Computed values

Q: What does r2SCAN give for Ru₃Ge₂ (No. 164)?
A: The heat of formation is 0.05 eV atom⁻¹.

Experiment gives Se (R-3) a volume of 27.51 Å³/atom (diffraction).
Q: What does PET-MAD-S 1.6+D3(BJ) (machine-learned potential) give for rhombohedral selenium (No. 148) (remark: doubtful: it relaxed to a cell whose proportions differ from the given one's by over 8%)?
A: The V/N is 27.5 Å^3/atom.

Q: What does B1WC give for AgC2N3 (Pnma) (-2% uniaxial strain along [001])?
A: The calculated band gap is 4.90 eV.

Task: estimate the r2SCAN result for Rb₂InLaS₄ (No. 10).
Answer: density 4.060 g/cc, mean nearest-neighbour distance 2.906 Å, a-axis length 7.118 Å, lattice parameter b 4.126 Å, length of lattice vector c 8.074 Å and conventional unit-cell parameter β 107.5 degrees

Task: estimate the r2SCAN+rVV10 result for CaGeBr₄ (No. 12).
Answer: calculated band gap 2.85 eV

Task: estimate the PBEsol result for Zr4Nb4Al3Ga (Amm2).
Answer: DOS within ~0.4 eV of EF 0.810 states/eV per atom

Task: estimate the HSE06 result for GaAlNP (Cc).
Answer: V/N 14.9 Å^3/atom

Q: What does rVV10 give for Sb₂SnSe₅ (No. 1)?
A: The V/N is 33.3 Å^3/atom.